We ran r²SCAN+rVV10 on SnZnSe2 (R3m) and found that its V/N is 27.1 Å³/atom.
When BaPt3P (P4mm) is calculated with r2SCAN, the c-axis resistivity–mean free path product is 13.30 10⁻¹⁶ Ω m².
When ScInAl2N4 (C2/m) is calculated with optB88-vdW (remark: doubtful), the harmonic average of the effective mass of holes over crystal directions is 0.539 m_e.
When ZrAg5O3 (P31m) is calculated with SevenNet-0 (machine-learned potential), the bulk modulus K is 76 GPa.
We ran SevenNet-l3i5 (machine-learned potential) on Ta3W2Co (P4/mmm) (same cell size and shape as Ta3W2Mo) and found that its minimum optical phonon frequency ω_min at the Γ point (imaginary modes negative) is 51.95 cm⁻¹.
We ran r2SCAN on Sr2Mg3AsP7 (Cm) and found that its ε(0) is 22.7.
When KLaGe2O6 (Imm2) is calculated with r²SCAN+D3(BJ) (remark: doubtful), the mean high-frequency relative permittivity is 4.596 and the long-wavelength refractive index n_∞ averaged over polarisation directions is 2.144.
We ran HISS+SOC on TaGe (Fdd2) and found that its calculated bandgap energy is 0.00 eV.
When thortveitite (scandium pyrosilicate) (+1.5% (100) biaxial strain) is calculated with HSE06, the V/N is 11.7 Å³/atom. In experiments on unstrained Sc2Si2O7 (C2/m), the volume is 11.47 Å³/atom (diffraction).
We ran LDA on Ti4B2PSe (P-6m2) and found that its near-Fermi-level density of states (DOS, window half-width ≈ 0.2 eV) is 0.570 states/eV per atom.
When TaTiMo4 (P-3m1) is calculated with r2SCAN, the bulk resistivity at room temperature is 10.4 uOhm cm.
When vanadium diantimonide (VSb2) (I4/mcm) (-1% (110) biaxial strain) is calculated with PET-OMat-S (machine-learned potential), the E_strained − E_unstrained is 2.354 meV/atom and the average in-plane stress (tensile positive) is -1.895 GPa.
We ran DD-RSH-CAM on α-tetraphosphorus pentasulfide and found that its calculated minimum direct band gap is 3.867 eV.
We ran LDA on BiN2F5 (Immm) ([010]–[100] shear strain: +2.4%) and found that its calculated minimum direct band gap is 2.578 eV.
When Pb2CdSnSe4 (P2/m) is calculated with LDA, the minimum optical phonon frequency ω_min at the Γ point (imaginary modes negative) is 36.03 cm⁻¹.
We ran LDA on PtSnSeS2 (C2/m) (remark: doubtful: the step to a band edge, which was taken from another method's bands, may not hold here) and found that its calculated minimum direct band gap is 0.962 eV.
We ran HSE06 on WCo4Al3 (I4/mmm) (same cell size and shape as WRu4Al3) and found that its near-Fermi-level density of states (DOS, window half-width ≈ 0.2 eV) is 0.349 states/eV per atom, its spin polarisation of the electronic states near the Fermi level is -9.68 % and its largest on-site spin moment is 1.467 μ_B.
We ran rMS-RPBEl on cubic HfV2 (same cell size and shape as TaV2) and found that its near-Fermi-level density of states (DOS, window half-width ≈ 0.2 eV) is 1.785 states/eV per atom.
We ran r²SCAN+D3(BJ)-ATM on Cd2SiS4 (I-42m) and found that its calculated bandgap energy is 2.68 eV.
When LaIn2BiTe4 (P2/m) is calculated with SCAN (remark: doubtful: it includes the strain energy of another functional's geometry), the formation enthalpy is -0.67 eV/atom.
When MgGeO3 (R32) is calculated with PBEsol, the formation enthalpy is -2.16 eV/atom. Measurements on MgGeO3 (phase not stated) find a formation enthalpy of -1208.3 kJ/mol (298 K).
We ran HSE12+SOC on YZn2GaAl (Imm2) and found that its calculated bandgap energy is 0.00 eV.
When Ge2SiC (P-4m2) (+2.25% uniaxial strain along [110]) is calculated with LDA, the near-Fermi-level density of states (DOS, window half-width ≈ 0.2 eV) is 0.062 states/eV per atom, the E_strained − E_unstrained is 3.579 meV/atom and the uniaxial stress σ (positive in tension) is 3.442 GPa.
When Tl2BaPtO4 (I-4m2) is calculated with optB88-vdW, the near-Fermi-level density of states (DOS, window half-width ≈ 0.2 eV) is 1.256 states/eV per atom.